Simulation summary

wurtzite CdS in P63mc
functional: GGA-PBEsol
volume: 24.7 Å³ per atom
experiment: volume 25.12 Å³/atom (diffraction)

rhombohedral hafnium disulphide in No. 166, -0.5% uniaxial strain along [0001]
functional: r2SCAN+D3(BJ)
volume: 22.6 Å³ per atom

Pt5Au in P4/mmm, -2.4% biaxial strain in the (001) plane
functional: HSE
volume: 15.4 Å³ per atom

trigonal ordered In₀.₅Al₀.₅N in No. 156, +1% biaxial strain in the (11-20) plane
functional: GGA-PBEsol
volume: 13.1 Å³ per atom

SnPtS2Se2 in P-3m1, +2% biaxial strain in the (0001) plane
functional: rVV10
volume: 22.9 Å³ per atom

monoclinic CdHgSeTe in No. 6
functional: N12
volume: 32.0 Å³ per atom

trigonal SiGe₄C in No. 156, at 1.5 GPa
functional: PET-OMat-S (machine-learned potential)
volume: 18.9 Å³ per atom

monoclinic Rb₂Li₂ThO₄ in No. 12, +0.75% biaxial strain in the (010) plane
functional: GGA-PBEsol
volume: 16.1 Å³ per atom

rhombohedral BaNiSn₂ in No. 166
functional: MACE-MPA-0 (machine-learned potential)
volume: 27.1 Å³ per atom

ZrCu2Ge in Fm-3m
functional: r²SCAN
volume: 15.0 Å³ per atom

Ag3AuSe2 in R32
functional: GGA-PBEsol
volume: 21.3 Å³ per atom
experiment: Ag3AuSe2 (I4132): volume 20.62 Å³/atom (diffraction)

HfIrAuSn in I-4m2
functional: GGA-PBEsol
volume: 17.9 Å³ per atom